DFT results

1. InGa2Al2N5 (Cm), neutral Al vacancy (site 2 of 2), 30-atom cell: PBEsol total magnetic moment per cell 3.001 μB, largest on-site spin moment 0.480 μB
2. HfZrC (Pmn21), (100) surface, 8.3 Å film: PBEsol vacuum work function 3.2 eV
3. YAuSn, (10-10) film, about 8 Å thick: HSE06 calculated band-gap energy 0.0 eV
4. Cu3Au-type HfIr3: PET-MAD-S 1.6 (machine-learned potential) formation energy from the elements -0.8 eV per atom
5. anticotunnite Cs2Se (001), 21.4 Å film: PBEsol E_vac − E_VBM 2.9 eV
6. rock-salt CsF: PBEsol ε∞ (isotropic average) 2.423, directionally averaged long-wavelength refractive index 1.557, birefringence n∥ − n⊥ relative to the optic axis 0.000 [experiment: electronic permittivity 2.16 (293 K), refractive index 1.48 (emission peak 390 nm)]
7. Mg3Cu5 (Amm2), (010) surface, 17.9 Å film: LDA (remark: doubtful: the k-mesh, or the interpolation on it, may be too coarse) DOS within ~0.2 eV of EF 0.331 states/eV per atom
8. AlGaO3 (R3c): LDA unit-cell parameter a 4.850 Å, c-axis lattice parameter 13.09 Å, density 5.408 g/cc, mean nearest-neighbor separation 1.870 Å, minimum atomic pair distance r_min 1.862 Å
9. InScAl2O6 (P21/c): PBEsol unit-cell parameter a 5.128 Å, b-axis lattice constant 5.119 Å, c-axis lattice parameter 9.659 Å, density 4.763 g/cc, mean nearest-neighbor separation 1.845 Å, conventional-cell β 121.6 deg
10. Ge2SbInS5 (P3m1): r²SCAN+SOC calculated minimum vertical band gap 0.781 eV
11. CsSi (Cmcm): PBEsol formation energy from the elements 0.0 eV per atom
12. Ge2SiN4 (Pm), neutral vacancy on the Ge sublattice (site 1 of 4), 42-atom cell, from the pure elements: r²SCAN formation energy E_f 9.2 eV
13. Si3Ge2Sn (P3m1), (11-20) surface, 4.0 Å film, hydrogen-capped: r²SCAN γ (relative to bulk and molecular H2) 0.192 J/m^2
14. Re2SiGe (P21), (100) surface, 9.7 Å film: PBE vacuum work function 4.5 eV
15. Li2NbBiO6 (11-20) (R-3), 10.5 Å film: AM05 (remark: doubtful: it includes the strain energy of another functional's geometry) surface energy per unit area 0.9 J/m^2
16. Cu3Sn (P63/mmc), Co substituting for Cu, 16.7% Co: PBEsol DOS within ~0.4 eV of EF 0.526 states/eV per atom, electron spin polarization in an energy window around EF -11.10 %